DFT results

At the DFT (PBEsol) level, TiPtGe (P-62m) shows a density of states within about 0.2 eV of the Fermi energy of 0.561 states/eV per atom, a Voigt–Reuss–Hill shear modulus of 60.23 GPa, a Young's modulus E in the Hill approximation of 163.3 GPa, a C11 of 263.5 GPa, a C12 of 177.8 GPa and a C13 of 144.9 GPa. According to DFT (PBEsol), V$_{4}$Nb$_{3}$ (I4/mmm) has a density of states within about 0.2 eV of the Fermi energy of 1.667 states/eV per atom, a Voigt–Reuss–Hill shear modulus of 17.31 GPa, a Young's modulus E in the Hill approximation of 50.37 GPa, a C11 of 263.5 GPa, a C12 of 146.6 GPa and a C13 of 147.6 GPa. According to r2SCAN+SOC, SrAg$_{4}$Sb$_{2}$ (R-3m) (uniaxial strain ∥ [11-20]: +3%, transverse dimensions constant) has a density of states within about 0.2 eV of the Fermi energy of 0.107 states/eV per atom. According to DFT (PBEsol), L12 Ni3Sn (Pm-3m) (-1.5% biaxial strain in the (001) plane) has a density of states within about 0.2 eV of the Fermi energy of 0.659 states/eV per atom, an average v$_{F}$ of 1.548 10⁵ m/s, an E$_{strain}$ of 4.904 meV atom⁻¹ and a half-trace of the in-plane stress tensor (compression negative) of -4.446 GPa. According to DFT (PBEsol), Mn2AlB2 MAB phase (Cmmm) (-2% uniaxial strain along [100]) has a density of states within about 0.2 eV of the Fermi energy of 0.524 states/eV per atom, a spin polarization P close to the Fermi level of 27.02 %, a maximum local spin moment of 0.404 μ_B, an E$_{strain}$ of 4.122 meV atom⁻¹ and a tension-positive uniaxial stress of -7.406 GPa. Experiment gives unstrained Mn2AlB2 (Cmmm) an ordered moment of 0.71 μB (for Mn, at 1.6 K, by neutron diffraction). At the AM05 level, CaPtAuIn (R3m) shows a density of states within about 0.2 eV of the Fermi energy of 0.435 states/eV per atom and an average v$_{F}$ of 7.758 10⁵ m/s. At the r2SCAN meta-GGA level, Hg$_{7}$Cu (Fmmm) shows a density of states within about 0.2 eV of the Fermi energy of 0.338 states/eV per atom. At the DFT (PBEsol) level, RuIr$_{3}$ (Pmmm) shows a density of states within about 0.2 eV of the Fermi energy of 0.946 states/eV per atom, a Voigt–Reuss–Hill shear modulus of 251.8 GPa, a Young's modulus E in the Hill approximation of 619.2 GPa, a VRH Poisson's ratio of 0.230, a speed of sound (longitudinal, polycrystalline) of 5.950 km s⁻¹ and a polycrystalline shear wave velocity of 3.525 km s⁻¹.